Calculated properties

Ag5CuAu2 (Pmm2) was studied in EAM (force field), where its volume equals 16 Å³/atom. Within SevenNet-l3i5 (machine-learned potential), ScTi3Co8 (R3m) is found to have a volume of 13 Å³/atom. ScSeCl (Pmmn) was studied in rev-vdW-DF2, where its volume equals 25 Å³/atom. Within EAM (force field), WPd12 (Im-3) is found to have a volume of 16 Å³/atom. MgY2Ag (P4/mmm) was studied in PBEsol, where its volume equals 25 Å³/atom. Within PBEsol, HfZn3Al3 (R-3m) is found to have a volume of 18 Å³/atom. V2AlGa2 (P1) was studied in r2SCAN, where its volume equals 14 Å³/atom. Within HSE12, CdAlAsSe (R3m) is found to have a volume of 25 Å³/atom. Within r2SCAN, Na4NiPtSe4 (Cm) is found to have a volume of 22 Å³/atom. Within r2SCAN, ordered PbS0.6Se0.4 (C2/m) is found to have a volume of 28 Å³/atom. Within PBEsol, Nb4W3Mo2 (P-3m1) is found to have a volume of 16 Å³/atom. Within r2SCAN+rVV10, RuIr2NiAl4 (P4mm) is found to have a volume of 13 Å³/atom. ordered PtTe0.5Se0.5 (P-6m2) was studied in PBEsol, where its volume equals 20 Å³/atom. LaTeCl (P4/nmm) was studied in r2SCAN, where its volume equals 29 Å³/atom. Hf4C2AsS (P-6m2) was studied in PBEsol, where its volume equals 15 Å³/atom. Within PET-OMat-S (machine-learned potential), Sc2Ni6B (Fm-3m) is found to have a volume of 12 Å³/atom. Within r2SCAN, YAg (R-3m) is found to have a volume of 24 Å³/atom. In the lab, YAg (Pm-3m) shows a volume of 23.52 Å³/atom (diffraction). Within EAM (force field), Fe7Co (P-6m2) is found to have a volume of 12 Å³/atom. Within r2SCAN, Ca3Ag2Al7 (R-3m) is found to have a volume of 20 Å³/atom. When Ca3Ag2Al7 (R-3m) is measured, the volume is 20.31 Å³/atom (diffraction). Within MACE-MPA-0 (machine-learned potential), Mo2Sn3Te10 (C2/m) (remark: doubtful: it relaxed to a cell whose proportions differ from the given one's by over 8%) is found to have a volume of 30 Å³/atom. Within r2SCAN, Sr4In3AuN4 (I4mm) is found to have a volume of 20 Å³/atom. Within PBEsol, CsHS (I4/m) is found to have a volume of 24 Å³/atom. Pd3Ni7 (C2/m) was studied in PBEsol, where its volume equals 12 Å³/atom. Si6CGe5 (C2) was studied in SevenNet-0 (machine-learned potential), where its volume equals 19 Å³/atom.